Computed values

Task: estimate the DFT-r2SCAN result for Y3IrNi2Al3 (space group P-62m).
Answer: length of lattice vector a 6.959 Å, c 3.989 Å, volumetric mass density 6.525 g cm⁻³, average nearest-neighbor distance ⟨dNN⟩ 2.714 Å and average distance between Ni and its 9 nearest neighbours 2.829 Å

Q: What does HSE12s give for a zinc atom occupying an aluminum lattice site in MoRuAl (space group I4mm) (site fraction 1/9)?
A: The DOS within ~0.4 eV of EF is 0.421 states/eV per atom.

Q: What does DFT (LDA) give for NbIrCuAl (space group F-43m)?
A: The theoretical energy of the lowest unoccupied state relative to the highest occupied state is 0.000 eV.

Task: estimate the DFT-PBEsol result for ZrSiO4 (space group Pmn2_1).
Answer: bulk modulus 69 GPa
As measured, ZrSiO4 (I41/amd) has a bulk modulus of 224.5 GPa (single crystal, isothermal).